Ru2CuAl3 (space group P4/mmm) was studied in r²SCAN, where its volume equals 13.2 Å³ per atom.

Within OFR2, Rh3Zn2Sb (space group #164) is found to have a ΔH_f of -0.41 eV atom⁻¹.

Ba2SeS2 (space group Cmc21) was studied in PBEsol, where its isotropic aggregate V_S equals 1.911 km s⁻¹ and its Debye temperature from elastic constants equals 207.3 K.

KZnP (space group #194) was studied in HSE06, where its theoretical VBM–CBM gap equals 1.62 eV.

Within HSE06, Sc4IrAu (space group P4/mmm) is found to have a theoretical VBM–CBM gap of 0.00 eV.

Within MACE-MPA-0 (machine-learned potential), Sc2AlN3 (space group #139) is found to have a volume of 10.7 Å³ per atom.

iron(III) selenide (space group #167) was studied in PBEsol (remark: without LO-TO splitting), where its top zone-centre optical mode equals 294 1/cm.

Within vdW-DF2, bismuth telluride (space group #62) is found to have a volume of 41.9 Å³ per atom. Experimentally, Bi2Te3 (R-3m) has a volume of 33.95 Å³/atom (diffraction).

ordered Ga0.4Al0.6P0.6As0.4 (space group #160) (under biaxial strain of +0.5% in the (0001) plane) was studied in PBEsol (remark: doubtful), where its direction-averaged optical dielectric constant equals 9.970 and its n_∞ (orientational average) equals 3.158.

BaZrWO6 (space group #149) was studied in HSE06, where its bulk modulus B_0 equals 92 GPa.

Cs2SiS3 (space group C2/m) (-0.75% uniaxial strain along [010]) was studied in PBEsol, where its frequency of the lowest Γ-point optical mode (negative values denote imaginary frequencies) equals 28.73 1/cm, its direction-averaged optical dielectric constant equals 3.640 and its n_∞ (orientational average) equals 1.908.

CsAcSe2 (space group #166) was studied in PBEsol, where its largest normal-mode wavenumber at the simulation cell's Brillouin-zone center equals 143.6 1/cm.

CuAgIn2S2Se2 (space group #1) was studied in PBEsol, where its Hill-averaged shear modulus G_H equals 19.39 GPa, its E_Hill equals 52.75 GPa, its largest normal-mode wavenumber at the simulation cell's Brillouin-zone center equals 302.2 1/cm, its energy relative to the composition-weighted average of AgInSSe and CuInSSe in their Cc forms equals 3.346 meV per atom, its Poisson's ratio ν_H in the Hill approximation equals 0.360 and its polycrystalline P-wave velocity equals 4.049 km s⁻¹.

Within HSE06, NbIr2Cu (space group #123) is found to have a frequency of the lowest Γ-point optical mode (negative values denote imaginary frequencies) of 97.19 1/cm.

KBe2BO3F2 (space group #155) (under biaxial strain of -0.75% in the (10-10) plane) was studied in PBEsol, where its low-frequency dielectric constant equals 5.7.

ZnWN2 (space group #194) (under biaxial strain of -0.75% in the (10-10) plane) was studied in r²SCAN, where its volume equals 9.8 Å³ per atom.

Ta6AlSn (space group Pm-3) was studied in PBEsol, where its frequency of the lowest Γ-point optical mode (negative values denote imaginary frequencies) equals -68.64 1/cm.

Within r²SCAN, SrNiAuZn2 (space group #63) is found to have an average DOS within approximately ±0.4 eV of the Fermi level of 0.498 states/eV per atom and a largest normal-mode wavenumber at the simulation cell's Brillouin-zone center of 219.7 1/cm.

HfCu2Zn (space group Fm-3m) was studied in LDA, where its average DOS within approximately ±0.2 eV of the Fermi level equals 0.309 states/eV per atom, its average Fermi velocity equals 6.217 10⁵ m/s, its Hill-averaged shear modulus G_H equals 49.60 GPa, its E_Hill equals 135.0 GPa, its elastic constant C11 equals 196.7 GPa and its elastic constant C12 equals 145.0 GPa.

Within PBEsol, ordered Hf0.5Ti0.5Au (space group #99) (external pressure of 10 GPa) is found to have a volume of 16.7 Å³ per atom.

BaSnN2 (space group #129) was studied in HISS, where its theoretical smallest direct gap equals 1.548 eV.

Within HSE06, NaZnAs (space group #194) is found to have a theoretical smallest direct gap of 1.318 eV.

rutile tin dioxide (space group #136) (uniaxially strained by +0.8% along [110]) was studied in PET-OMat-S (machine-learned potential), where its volume equals 12.7 Å³ per atom. In the lab, unstrained SnO2 (P42/mnm) shows a volume of 11.91 Å³/atom (diffraction).

Na2Li3InO4 (space group #5) was studied in GAM, where its theoretical VBM–CBM gap equals 1.51 eV.

K2CdSnS4 (space group #82) was studied in r²SCAN+D3(BJ)-ATM, where its conduction-band effective mass equals 0.37 m_0.

Within BEEF-vdW, V5Ni (space group #10) (under biaxial strain of +0.5% in the (001) plane) is found to have a volume of 13.1 Å³ per atom.

Within optB86b-vdW, skippenite (Bi2Se2Te) (space group #166) ([1-100]–[11-20] shear strain: +3.6%) is found to have a strain energy E_s of 3.375 meV per atom and a shear component of the stress tensor of 0.979 GPa.

Within PET-MAD-S 1.6 (machine-learned potential), TiWCAs (space group #186) is found to have a Hill-averaged shear modulus G_H of 110.8 GPa, an E_Hill of 280.9 GPa, an elastic constant C11 of 325.7 GPa, an elastic constant C12 of 119.3 GPa, an elastic constant C13 of 155.8 GPa and an elastic constant C33 of 299.3 GPa.

AgBiOSe (space group #129) ((110) plane strained biaxially by +3%, remaining dimensions unchanged) was studied in r²SCAN, where its frequency of the lowest Γ-point optical mode (negative values denote imaginary frequencies) equals -54.14 1/cm.

Within SevenNet-0 (machine-learned potential), YSc3Al4Pb4 (space group #8) is found to have a volume of 23.5 Å³ per atom.

Within r²SCAN, TiAu2Al (space group #225) (remark: doubtful: the average over energy may be far from the value at the Fermi level itself, and can even change the other way) is found to have an average DOS within approximately ±0.2 eV of the Fermi level of 0.481 states/eV per atom.

BaCaFe (space group #11) was studied in PBEsol, where its theoretical VBM–CBM gap equals 0.00 eV.